Simulation summary

| Formula | Symmetry | Case | Functional | Remark | Result | experiment |
|---|---|---|---|---|---|---|
| FeCoNi | Imm2, #44 | - | SevenNet-l3i5 (machine-learned potential) | - | lowest zone-centre optic mode frequency (negative when imaginary) 168.1 cm^-1 | - |
| Bi2FeAlO6 | Pmm2, #25 | +1% biaxial strain in the (001) plane | rev-vdW-DF2 | not the ground state | highest spin magnetic moment among all atomic sites 3.903 μ_B; E_strained − E_unstrained 1.823 meV/atom; mean in-plane normal stress in the tension-positive convention 2.416 GPa | - |
| SrLa4HgSe8 | I-4, #82 | - | PET-MAD-S 1.6 (machine-learned potential) | without LO-TO splitting | maximum zone-center phonon frequency (no LO-TO splitting) 170 cm^-1 | - |
| GeSi3 | P21/m, #11 | at 3 GPa | HSE03 | - | theoretical minimum direct band gap 0.655 eV | - |
| In4Te2SeS | I-4m2 | - | PBE+D3(BJ) | - | theoretical band-gap energy 0.00 eV | - |
| HfTiN2 | R3m, #160 | - | PBEsol | - | average volume per atom 13.1 Å³ per atom | - |
| ScGaN2 | P3m1, #156 | +1% biaxial strain in the (11-20) plane | PBE | - | static relative permittivity 13.4 | - |
| cubic perovskite SrHfO3 | - | -1.6% uniaxial strain along [110] | SevenNet-0 (machine-learned potential) | - | E_strained − E_unstrained 2.576 meV/atom; uniaxial stress (tension positive) -3.612 GPa | - |
| GaAs | P63/mmc, #194 | at 8 GPa | PBE | - | Fermi-level density of states 0.383 states/eV per atom | - |
| TaReSe3Te | P3m1, #156 | at 1.5 GPa | PBE+D3(BJ) | - | a-axis lattice constant 3.419 angstrom; c 12.39 angstrom; density 9.685 g/cc; mean distance to the closest neighbouring atom 2.581 angstrom; minimum distance from Re to its nearest neighbors 2.524 angstrom; first-shell Re bond distance (max.) 2.526 angstrom | - |
| Ge2HfN4 | Cc | +1% biaxial strain in the (100) plane | SevenNet-0 (machine-learned potential) | - | average volume per atom 12.3 Å³ per atom | - |
| breithauptite (NiSb) | P63/mmc, #194 | -1% biaxial strain in the (0001) plane | PBEsol | without LO-TO splitting | maximum zone-center phonon frequency (no LO-TO splitting) 257 cm^-1 | - |
| CrVO4-type PVO4 | Cmcm | -2.25% biaxial strain in the (001) plane | r2SCAN | - | average volume per atom 10.5 Å³ per atom | unstrained PVO4 (Cmcm): volume 10.65 Å³/atom (diffraction) |
| Sc4Ga3N7 | Cm, #8 | - | PET-OMat-S (machine-learned potential) | without LO-TO splitting | maximum zone-center phonon frequency (no LO-TO splitting) 631 cm^-1 | - |
| Sc7InN8 | P2/m | +3% biaxial strain in the (001) plane, other dimensions held | PBE | - | electron band mass 0.29 m_e | - |
| YAl2Ge2 | P-3m1 | - | revPBE | - | average volume per atom 21.5 Å³ per atom | volume 20.52 Å³/atom (diffraction) |
| LaLuTaNbO8 | P2 | +2% biaxial strain in the (010) plane, other dimensions held | LAK | - | theoretical minimum direct band gap 4.244 eV | - |
| ZrSn2S6 | C2/m, #12 | -2.25% biaxial strain in the (001) plane, other dimensions held | rev-vdW-DF2 | - | theoretical band-gap energy 0.62 eV | - |
| SnCSi2O8 | Cmmm, #65 | - | r2SCAN | - | harmonic mean of the directional hole effective masses 1.811 m_e | - |
| LaCu2Si2 | I4/mmm, #139 | +4.5% uniaxial strain along [110], other dimensions held | r2SCAN | - | theoretical band-gap energy 0.00 eV | unstrained LaCu2Si2 (ThCr2Si2 type, I4/mmm): band gap 0 eV (a metal, no gap) |
| Ga6AsN5 | P31m, #157 | - | SevenNet-0 (machine-learned potential) | - | elastic constant C44 43.03 GPa | - |
| Ti8Mo4CN3 | P-3m1, #164 | at 16 GPa | r2SCAN | - | a-axis lattice constant 2.858 angstrom; c 27.78 angstrom; density 6.937 g/cc; mean distance to the closest neighbouring atom 2.233 angstrom; minimum distance from Mo to its nearest neighbors 2.795 angstrom; first-shell Mo bond distance (max.) 2.858 angstrom | - |
| YPbPS | P4/mmm | -3% biaxial strain in the (001) plane | MACE-MPA-0 (machine-learned potential) | - | average volume per atom 23.6 Å³ per atom | - |
| Fe8PtNi3 | P-3m1, #164 | +1.5% uniaxial strain along [0001], other dimensions held | PBEsol | - | magnetic moment 1.92 μ_B/atom | - |
| spinel ZnCo2S4 | - | - | PBEsol | - | density 4.858 g/cc; mean distance to the closest neighbouring atom 2.242 angstrom; a-axis lattice constant 9.479 angstrom; mean distance between the zinc site and the 4 closest atoms 2.312 angstrom | - |
| InGa2P3 | R3, #146 | - | PET-OMAD-S (machine-learned potential) | - | average volume per atom 21.8 Å³ per atom | - |
| RuCo2NiSi8 | Cmmm, #65 | -2% biaxial strain in the (001) plane | PBEsol | - | average volume per atom 13.0 Å³ per atom | - |
| Zr2Si3C3Sn2 | R3m, #160 | - | MACE-MPA-0 (machine-learned potential) | - | formation energy per atom 0.39 eV per atom | - |
| MoS2 | - | free-standing 2D crystal, +1% uniaxial strain along a shortest lattice vector | PET-OMAD-S (machine-learned potential) | without LO-TO splitting | maximum zone-center phonon frequency (no LO-TO splitting) 460 cm^-1 | - |
| InTiO3 | Pm-3m, #221 | - | revPBE | - | mean density of states in a window of roughly ±0.2 eV centred on E_F 0.282 states/eV per atom | - |
| HfNbS4 | - | free-standing 2D crystal, -1% biaxial strain in its plane | PBE | - | mean density of states in a window of roughly ±0.2 eV centred on E_F 0.355 states/eV per atom | - |
| GaB5N3Sb3 | P3m1, #156 | at 4.5 GPa | rev-vdW-DF2 | - | mean density of states in a window of roughly ±0.4 eV centred on E_F 0.230 states/eV per atom | - |